hybrid DFT (HSE06) predicts that Zr7Ca2O16 (No. 148) has a computed minimum direct energy gap of 5.62 eV and a computed band gap in the presence of spin-orbit coupling of 5.49 eV. hybrid DFT (HSE06) gives stannite CdAg2GeSe4 a computed minimum direct energy gap of 0.88 eV, a computed band gap in the presence of spin-orbit coupling of 0.79 eV, a mass per unit volume of 5.58 g/cm³ and a formation energy with respect to competing phases of -2 meV atom⁻¹. hybrid DFT (HSE06) predicts that Al2MgSe2S2 (No. 166) has a computed minimum direct energy gap of 3.32 eV and a computed band gap in the presence of spin-orbit coupling of 3.26 eV. hybrid DFT (HSE06) gives NbV3O10 (P-4m2) a computed minimum direct energy gap of 2.61 eV. DFT (r2SCAN) predicts that NbCu3O4 (No. 62) has a computed minimum direct energy gap of 1.07 eV. hybrid DFT (HSE06) gives Au4Sb2O5 (No. 52) a computed minimum direct energy gap of 2.55 eV, a mass per unit volume of 9.83 g/cm³ and a formation energy with respect to competing phases of 355 meV atom⁻¹. hybrid DFT (HSE06) gives AgP15 (No. 2) a computed minimum direct energy gap of 1.83 eV. hybrid DFT (HSE06) gives CaAl2Si2-type Mg2BaAs2 a computed minimum direct energy gap of 2.16 eV. hybrid DFT (HSE06) gives ordered Mg0.2Zn0.8Se (No. 156) a computed minimum direct energy gap of 2.51 eV. hybrid DFT (HSE06) gives VNb9O25 (No. 82) a computed minimum direct energy gap of 3.72 eV and a computed band gap in the presence of spin-orbit coupling of 3.51 eV. hybrid DFT (HSE06) gives monazite-type holmium(III) phosphate (remark: 4f levels left out) a computed minimum direct energy gap of 7.89 eV and a computed band gap in the presence of spin-orbit coupling of 7.84 eV. r2SCANh gives Ga4SiO8 (No. 12) a computed minimum direct energy gap of 4.46 eV, a computed band gap in the presence of spin-orbit coupling of 4.44 eV, a mass per unit volume of 5.36 g/cm³ and a formation energy with respect to competing phases of 65 meV atom⁻¹. hybrid DFT (HSE06) predicts that InZnAgTe3 (No. 20) has a computed minimum direct energy gap of 1.21 eV. hybrid DFT (HSE06) predicts that PbNiB2O6 (No. 148) has a computed minimum direct energy gap of 3.47 eV, a mass per unit volume of 6.39 g/cm³ and a formation energy with respect to competing phases of 9 meV atom⁻¹. Measurements on GaCd2AgS4 (Pmn21) find a band gap of 2.28 eV (single crystal, 297 K, optical absorption edge). hybrid DFT (HSE06) gives GaCd2AgS4 (No. 31) a computed minimum direct energy gap of 2.23 eV. DFT (r2SCAN) predicts that aluminum orthoarsenate (No. 65) has a computed minimum direct energy gap of 2.32 eV. hybrid DFT (HSE06) predicts that ZnGeAsP (No. 24) has a computed minimum direct energy gap of 1.68 eV and a computed band gap in the presence of spin-orbit coupling of 1.59 eV. r2SCAN0 gives Ca2BiO2(AsO4) (Cmc21) a computed minimum direct energy gap of 5.60 eV, a mass per unit volume of 5.25 g/cm³ and a formation energy with respect to competing phases of -23 meV atom⁻¹. hybrid DFT (HSE06) predicts that zirconium(IV) molybdate (No. 164) has a computed minimum direct energy gap of 4.62 eV. hybrid DFT (HSE06) gives SnTb2Se4 (No. 10) (remark: 4f levels left out) a computed minimum direct energy gap of 1.79 eV and a computed band gap in the presence of spin-orbit coupling of 1.44 eV. hybrid DFT (HSE06) gives GaZnAgSe3 (No. 8) a computed minimum direct energy gap of 1.18 eV and a computed band gap in the presence of spin-orbit coupling of 1.14 eV. hybrid DFT (HSE06) predicts that GaMg2AgS4 (No. 31) has a computed minimum direct energy gap of 3.42 eV, a computed band gap in the presence of spin-orbit coupling of 3.41 eV, a mass per unit volume of 3.30 g/cm³ and a formation energy with respect to competing phases of 3 meV atom⁻¹. hybrid DFT (HSE06) predicts that Cu2GeTeS2 (No. 36) has a computed minimum direct energy gap of 1.34 eV and a computed band gap in the presence of spin-orbit coupling of 0.99 eV. hybrid DFT (HSE06) gives HfBa2O4 (No. 139) a computed minimum direct energy gap of 5.05 eV and a computed band gap in the presence of spin-orbit coupling of 4.84 eV.